{"compound": "CuLa3O2S3", "space_group": "#62", "system": "geometry optimized with r2SCAN", "method": "r2SCANh", "calculated direct gap E_g^dir [eV]": 1.81}
{"compound": "As2Mn2Sr", "space_group": "#164", "method": "r2SCAN+rVV10", "calculated direct gap E_g^dir [eV]": 1.32}
{"compound": "CuK2NbS4", "space_group": "#70", "system": "structure from r2SCAN with the rVV10 vdW correction", "method": "DD-r2SCANH with spin-orbit coupling", "calculated direct gap E_g^dir [eV]": 3.93}
{"compound": "BaZnOS (barium zinc oxysulfide)", "space_group": "#63", "method": "PBE0", "calculated direct gap E_g^dir [eV]": 4.35}
{"compound": "elpasolite caesium silver indium chloride", "system": "structure from r2SCAN with the rVV10 vdW correction", "method": "r2SCAN0", "calculated direct gap E_g^dir [eV]": 3.48}
{"compound": "β-cadmium tellurite", "space_group": "#62", "system": "geometry optimized with r2SCAN", "method": "PBE0", "calculated direct gap E_g^dir [eV]": 4.65}
{"compound": "alpha-magnesium dihydride", "system": "geometry optimized with r2SCAN", "method": "r2SCANh", "calculated direct gap E_g^dir [eV]": 5.93}
{"compound": "B1 common salt", "system": "geometry optimized with r2SCAN", "experiment": "band gap 8.97 eV", "method": "CAM-B3LYP", "calculated direct gap E_g^dir [eV]": 9.51}
{"compound": "K2S5Sn2", "space_group": "#15", "system": "structure from r2SCAN with the rVV10 vdW correction", "method": "r2SCANh", "calculated direct gap E_g^dir [eV]": 2.70}
{"compound": "chalcopyrite silver aluminum disulfide", "experiment": "band gap 3.13 eV (chalcopyrite)", "method": "rev-vdW-DF2", "calculated direct gap E_g^dir [eV]": 1.86}
{"compound": "Tl2Hg3Te4", "space_group": "C2/c", "experiment": "optical gap 0.9 eV (at an unstated temperature)", "method": "PBEsol", "calculated direct gap E_g^dir [eV]": 0.39}
{"compound": "rock-salt NaF", "space_group": "Fm-3m", "experiment": "band gap 11.5 eV", "method": "B3LYP", "calculated direct gap E_g^dir [eV]": 8.65}
{"compound": "rock-salt YN", "space_group": "Fm-3m", "system": "on the r2SCAN structure", "experiment": "smallest direct gap 1.45 eV (powder, optical absorption edge)", "method": "G₀W₀@PBE", "calculated direct gap E_g^dir [eV]": 1.39}
{"compound": "β-strontium carbodiimide", "space_group": "#166", "method": "HSE06", "calculated direct gap E_g^dir [eV]": 5.34}
{"compound": "In2Na2S6Si", "space_group": "#9", "system": "geometry optimized with r2SCAN", "experiment": "band gap 3.27 eV (monoclinic)", "method": "G₀W₀@PBE", "calculated direct gap E_g^dir [eV]": 3.88}
{"compound": "B20 osmium monosilicide", "experiment": "band gap 0.34 eV (direct)", "method": "r2SCAN", "calculated direct gap E_g^dir [eV]": 0.67}